How well do first-principles methods describe AgAlO2 (P63/mmc)?

### Lattice constant a
| source | value | notes |
|---|---|---|
| PBE | 2.917 Å | calculated |
| PBEsol | 2.882 Å | calculated |
| HSE06 | 2.889 Å | calculated |
| r2SCAN | 2.879 Å | calculated |
| measured | 2.896 Å | 2H, single crystal, X-ray diffraction |

### Volume
| source | value | notes |
|---|---|---|
| GAM | 11.71 Å³/atom | calculated |
| SevenNet-0 (machine-learned potential) | 11.41 Å³/atom | calculated |
| PBE | 11.38 Å³/atom | calculated |
| MACE-MPA-0 (machine-learned potential) | 11.52 Å³/atom | calculated |
| r2SCAN+rVV10 | 10.91 Å³/atom | calculated |
| r2SCAN+U | 11.01 Å³/atom | calculated |
| LDA | 10.65 Å³/atom | calculated |
| vdW-DF3-opt2 | 11.18 Å³/atom | calculated |
| HSE06 | 11.03 Å³/atom | calculated |
| PBEsol | 10.96 Å³/atom | calculated |
| r2SCAN | 11 Å³/atom | calculated |
| LAK | 11.38 Å³/atom | calculated |
| PBE+D3(BJ) | 11.2 Å³/atom | calculated |
| AFQMC on the volume (with the RPA's size correction) | 11.12 Å³/atom | calculated |
| measured | 11.09 Å³/atom | diffraction |

### Lattice constant c
| source | value | notes |
|---|---|---|
| PBE | 12.35 Å | calculated |
| PBEsol | 12.18 Å | calculated |
| HSE06 | 12.22 Å | calculated |
| r2SCAN | 12.25 Å | calculated |
| measured | 12.219 Å | 2H, single crystal, X-ray diffraction |